derived from diffusion Monte Carlo on cohesion (with LDA's fixed nodes) and from the RPA on formation and cohesion (on r2SCAN's orbitals) gives C6H4BO2Br (C2/c) a RPA underestimate of E_coh of 0.32 eV/atom. r2SCAN+U gives Pt3CoO6 (Cmmm) an elastic shear modulus of 81 GPa and a Young's modulus of 217 GPa. r2SCAN meta-GGA gives a (021) slab of NiY3 (Pnma) a surface energy of 1.14 J/m^2. r2SCAN meta-GGA predicts that Mn3P (I-4) has an E_form of -0.39 eV/atom. r2SCAN meta-GGA gives Be4SbO7 (F-43m) a net magnetization of 0.08 μB per atom. r2SCAN meta-GGA predicts that a (100) slab of NbZr3C4 (Pm-3m) has a surface energy of 1.60 J/m^2. derived from the RPA on the spins' coupling (on r2SCAN+U's orbitals) gives TiNiTeO6 (R3) a RPA stabilization energy of the lowest antiferro- or ferrimagnetic order over FM of 0.0 meV per magnetic atom. r2SCAN meta-GGA predicts that FeTcTi2 (Fm-3m) has an elastic shear modulus of 79 GPa and a Young's modulus of 206 GPa. r2SCAN meta-GGA predicts that Ta4Ba3O12 (P-6m2) has a mean atomic volume of 15.2 Å3/atom. Measurements on SiO2 (P3121) find a volume of 12.62 Å³/atom (diffraction). r2SCAN meta-GGA predicts that α-quartz SiO2 has a mean atomic volume of 12.7 Å3/atom. HSE06 hybrid DFT gives chalcopyrite-type NaPN2 a computed Eg (direct) of 6.31 eV, a crystallographic density Dx of 3.17 g cm⁻³ and a decomposition energy (negative if stable) of -178 meV atom⁻¹. r2SCAN meta-GGA predicts that ZrBi12O20 sillenite has an E_form of -1.48 eV/atom.